{"compound": "B2 HfNi", "space_group": "Pm-3m", "method": "DFT (PBE)", "total magnetic moment per atom [μ_B/atom]": 0.00}
{"compound": "Sr2InTaO6", "space_group": "C2/m", "method": "r2SCAN meta-GGA", "computed smallest direct gap [eV]": 4.68, "experiment": "Sr2InTaO6 (P21/c): band gap = 3.84 eV (powder, diffuse reflectance)"}
{"compound": "olivine-type Mg2SnS4", "method": "r2SCAN meta-GGA", "computed smallest direct gap [eV]": 2.67, "experiment": "band gap = 2.05 eV (orthorhombic, approximate)"}
{"compound": "Sr2Bi3Fe3O12", "space_group": "P1", "method": "r2SCAN meta-GGA", "D_calc [g/cc]": 7.53, "ΔE vs. competing phases [meV atom⁻¹]": 59, "cohesive energy (E_coh) [eV/atom]": 4.70}
{"compound": "Ti3Pd4Sb4", "space_group": "P-43m", "method": "DFT (PBE)", "ΔEf [eV/atom]": -0.56}
{"compound": "BaThI6", "space_group": "Pmma", "method": "r2SCAN meta-GGA", "total magnetic moment per atom [μ_B/atom]": 0.00}
{"compound": "MnTeO4", "space_group": "I-4", "method": "r2SCAN+U", "maximum local magnetic moment [Bohr magnetons]": 4.06, "net magnetization [T]": 0.00, "FM stabilisation energy against the most favourable competing order [meV per magnetic atom]": -6.1}
{"compound": "Nb4Tl2C3", "space_group": "P-3m1", "method": "r2SCAN meta-GGA", "D_calc [g/cc]": 10.01, "ΔE vs. competing phases [meV atom⁻¹]": 97, "cohesive energy (E_coh) [eV/atom]": 6.29, "density of states at the Fermi energy [per eV per atom]": 0.40}
{"compound": "BaMnO2", "space_group": "Cmcm", "method": "r2SCAN+rVV10", "average volume per atom [Å³/atom]": 16.3}
{"compound": "MnGeTe3", "space_group": "R-3", "system": "double counting: fixed, kelvin: 600", "method": "PBEsol+DMFT at 600 K with a fixed double counting, paramagnetic", "band gap of the paramagnetic state from DMFT [eV]": 0.0, "largest PM-state long-lived site magnetic moment along one axis calculated with DMFT [Bohr magnetons]": 4.0, "highest DMFT-calculated instantaneous local moment along the quantization axis [Bohr magnetons]": 4.07}
{"compound": "beryllium sulphate (BeSO4)", "space_group": "Cc", "method": "HSE06 hybrid DFT", "computed smallest direct gap [eV]": 8.89, "D_calc [g/cc]": 2.39, "experiment": "BeSO4 (tetragonal, I-4): density = 2.443 g/cm³"}
{"compound": "Th2O2NH", "space_group": "P-4m2", "method": "HSE06 hybrid DFT", "computed energy band gap [eV]": 3.47}
{"compound": "indium tantalate (InTaO4)", "space_group": "P2_12_12", "method": "r2SCAN meta-GGA", "average volume per atom [Å³/atom]": 12.1, "experiment": "InTaO4 (P2/c): volume = 11.98 Å³/atom (diffraction)"}
{"compound": "MgMnSe2", "space_group": "I-42d", "method": "HSE06 hybrid DFT", "computed energy band gap [eV]": 3.49}
{"compound": "NaCrH4", "space_group": "P2_1", "method": "r2SCAN meta-GGA", "maximum local magnetic moment [Bohr magnetons]": 2.09, "net magnetization [T]": 0.00, "FM stabilisation energy against the most favourable competing order [meV per magnetic atom]": -121}
{"compound": "Ca2CuUO6", "space_group": "P2/m", "method": "r2SCAN+U", "D_calc [g/cc]": 6.43, "ΔE vs. competing phases [meV atom⁻¹]": 68}
{"compound": "tusionite (MnSn(BO3)2)", "method": "HSE06 hybrid DFT", "computed energy band gap [eV]": 4.07}
{"compound": "Cs5K4As3", "space_group": "P-3m1", "method": "HSE06 hybrid DFT", "computed smallest direct gap [eV]": 1.77}
{"compound": "Tl2NiF4", "space_group": "I4/mmm", "method": "r2SCAN+U", "maximum local magnetic moment [Bohr magnetons]": 1.73, "net magnetization [T]": 0.00, "FM stabilisation energy against the most favourable competing order [meV per magnetic atom]": -47}
{"compound": "magnesium acetylide (MgC2)", "space_group": "P4_2/mnm", "method": "r2SCAN meta-GGA", "total magnetic moment per atom [μ_B/atom]": 0.00}
{"compound": "K4Ti2Ta2O11", "space_group": "R-3m", "method": "r2SCAN+U", "ΔEf [eV/atom]": -2.91}
{"compound": "SmSbSe", "space_group": "P4/nmm", "method": "r2SCAN+rVV10", "ΔEf [eV/atom]": -1.63}
{"compound": "PrIr2B2", "space_group": "Fddd", "system": "no spin", "method": "DFT (PBE)", "bulk modulus [GPa]": 191}
{"compound": "Ca4SbAsO", "space_group": "Pnma", "method": "r2SCAN+rVV10", "average volume per atom [Å³/atom]": 25.1}
{"compound": "LuCrO3", "space_group": "Pnma", "method": "HSE06 hybrid DFT", "average volume per atom [Å³/atom]": 10.6}
{"compound": "Rb2LiLaBi2", "space_group": "P-4m2", "method": "HSE06 hybrid DFT", "computed energy band gap [eV]": 1.43}
{"compound": "BaSnSiS4", "space_group": "Ama2", "method": "DFT (PBE)", "ΔEf [eV/atom]": -1.10}
{"compound": "Sr3Ge2O4Se3", "space_group": "R3m", "method": "r2SCAN+rVV10", "average volume per atom [Å³/atom]": 21.1}
{"compound": "CaPt2Cd", "space_group": "I4/mmm", "method": "r2SCAN meta-GGA", "ΔEf [eV/atom]": -0.65}
{"compound": "NiSbS", "space_group": "P213", "method": "r2SCAN meta-GGA", "D_calc [g/cc]": 6.76, "ΔE vs. competing phases [meV atom⁻¹]": -13, "cohesive energy (E_coh) [eV/atom]": 3.73, "density of states at the Fermi energy [per eV per atom]": 0.40, "experiment": "density = 6.65 g/cm³ (ullmannite)"}
{"compound": "Os2CuSnSb4", "space_group": "I-42m", "method": "r2SCAN meta-GGA", "total magnetic moment per atom [μ_B/atom]": 0.00}
{"compound": "ScInO3", "space_group": "R-3", "method": "r2SCAN meta-GGA", "remark": "without LO-TO splitting", "highest optical phonon frequency at Γ [cm-1]": 632}